When the (0001) face of C40 TaSi$_{2}$ in P6$_{4}$22 (6.6-Å-thick slab) is calculated with r2SCAN, the work function is 4.2 eV. Experimentally, TaSi2 (P6422) has a work function of 4.75 eV.
When orthorhombic LaNiC$_{2}$ in Amm2 is calculated with PBE, the volume is 14 Å³/atom.